DFT results

## tetragonal ordered Ga0.2Sc0.8N in I4/m, No. 87
DFT-r2SCAN results
cell volume per atom: 11.1 Å3/atom

## cubic HfPtSi in F-43m, No. 216, cell parameters taken from TiPtSi
DFT-PBEsol results
calculated electronic band gap: 1.55 eV

## tetragonal Fe6AlSbN2 in I-42m, No. 121, cell parameters taken from Fe6AlAsN2
DFT-PBEsol results
calculated electronic band gap: 0.00 eV

## rhombohedral BiGaSe2Te in R3m, No. 160
PBE+D3(BJ) results
cell volume per atom: 26.6 Å3/atom

## 14H-SiC, biaxial ε∥ = -1.5%, (10-10) plane
MACE-MPA-0 (machine-learned potential) results
E_strain: 7.820 meV atom⁻¹
half-trace of the in-plane stress tensor (compression negative): -8.119 GPa

## InGaS3 in C2/m, +2% biaxial strain in the (100) plane
DFT-PBE results
E_strain: 3.883 meV atom⁻¹
half-trace of the in-plane stress tensor (compression negative): 1.426 GPa

## rhombohedral Al4C2Ge in R3m, No. 160, P = 8 GPa
DFT-PBE results
cell volume per atom: 13.6 Å3/atom

## MnP-type PtSi
DFT-PBE results
cell volume per atom: 15.3 Å3/atom
measured: volume 14.95 Å³/atom (diffraction)

## rhombohedral GeSb2SeTe3 in R3m, No. 160
PET-MAD-S 1.6 (machine-learned potential) results
remark: doubtful: it includes the strain energy of another functional's geometry
formation energy per atom: 0.04 eV per atom

## LiBO2 in P21/c, -1.5% uniaxial strain along [001]
DFT-PBEsol results
d_max from O to its first coordination shell: 1.413 Å
⟨ε⊥⟩: 0.047 %

## rhombohedral Ge2Si3C3Sn2 in R3m, No. 160, biaxial ε∥ = +2.4%, (0001) plane
DFT-PBE results
out-of-plane strain normal to (0001): -0.702 %

## Ca2Sc2CAs2 in P-6m2, +2.4% uniaxial strain along [0001]
DFT-HSE06 results
calculated electronic band gap: 0.00 eV

## monoclinic CsAuBr2Cl in Cm, No. 8, P = 0.5 GPa
PBE+D4 results
calculated electronic band gap: 0.19 eV

## monoclinic HfWO5 in Pm, No. 6
DFT-PBE results
minimum first-shell distance around Hf: 1.973 Å
d_max from Hf to its first coordination shell: 2.175 Å

## C15 Be2Ta, P = 12 GPa
PW91 results
electronic DOS in a window of about ±0.2 eV centered on the Fermi energy: 0.656 states/eV per atom

## tetragonal Ga3NAs2 in I-4m2, No. 119
PBE+D3(BJ) results
softest optical mode frequency at q = 0 (negative if unstable): 62.17 1/cm

## tetragonal Tl2Te5 in I4/m, No. 87
r²SCAN+rVV10 results
cell volume per atom: 35.1 Å3/atom

## Pd2FeCo in Pmm2, on the lattice of Mn2FeCo
DFT (LDA) results
total magnetic moment per atom: 1.19 μB per atom

## hcp Tc in P6_3/mmc, No. 194
DFT-PBEsol results
electronic DOS in a window of about ±0.2 eV centered on the Fermi energy: 0.970 states/eV per atom
mean Fermi speed: 5.174 10⁵ m/s

## monoclinic NbAlBi in Cc, No. 9
PET-OMat-S (machine-learned potential) results
modulus of rigidity (Hill average): 39.61 GPa
modulus of elasticity (Hill average): 103.0 GPa
ν (Hill average): 0.300
isotropic aggregate VP: 4.107 km s⁻¹
transverse wave speed cT in a polycrystalline solid: 2.196 km s⁻¹
Debye temperature (elastic): 260.0 K

## tetragonal SnSi2 in I-4m2, No. 119, biaxial ε∥ = +0.8%, (110) plane
DFT-r2SCAN results
remark: without LO-TO splitting
ω_max(Γ): 441 1/cm

## Na2Mn2AsSb in P4mm, -2.4% uniaxial strain along [110]
DFT-PBEsol results
highest spin moment of any atom: 3.406 μ_B
E_strain: 2.623 meV atom⁻¹
longitudinal stress in uniaxial tension (+) or compression (−): -1.666 GPa

## monoclinic TaHfSe4 in P2/m, No. 10
PBE+D3(BJ) results
cell volume per atom: 22.4 Å3/atom

## K3Sb in P63/mmc
DFT-PBE results
cell volume per atom: 44.2 Å3/atom
measured: volume 42.02 Å³/atom (diffraction)

## monoclinic PtNi3Ge2Si2 in Pm, No. 6, biaxial ε∥ = -1.5%, (001) plane
DFT-PBE results
electronic DOS in a window of about ±0.2 eV centered on the Fermi energy: 0.355 states/eV per atom
E_strain: 4.132 meV atom⁻¹
half-trace of the in-plane stress tensor (compression negative): -3.247 GPa

## TaNb2WC2 in P3m1, P3m1 order with 20% unlike pairs
DFT-PBE results
electronic DOS in a window of about ±0.4 eV centered on the Fermi energy: 0.388 states/eV per atom
total energy minus that of the P3m1 configuration in which 40% of pairs are unlike: -0.309 meV atom⁻¹

## Au3CuIn4 in P2/m
DFT (LDA) results
remark: doubtful: it includes the strain energy of another functional's geometry
formation energy per atom: -0.17 eV per atom

## NiVTe4 in P21/m, -1.2% uniaxial strain along [010]
DFT-PBEsol results
calculated electronic band gap: 0.00 eV

## tetragonal Cs2TlBiBr6 in P4/mmm, No. 123, P4/mmm ordered phase, 33% dissimilar pairs
PBE+D3(BJ) results
relative energy vs. Fm-3m ordering: 76.54 meV atom⁻¹

## L21 Co2MnTi
SevenNet-l3i5 (machine-learned potential) results
cell volume per atom: 12.5 Å3/atom

## rock-salt NaBr
DFT-PBE results
cell volume per atom: 27.6 Å3/atom
measured: volume 26.64 Å³/atom (diffraction)

## ZrSi4C5 in P3m1
PET-MAD-S 1.6 (machine-learned potential) results
formation energy per atom: -0.18 eV per atom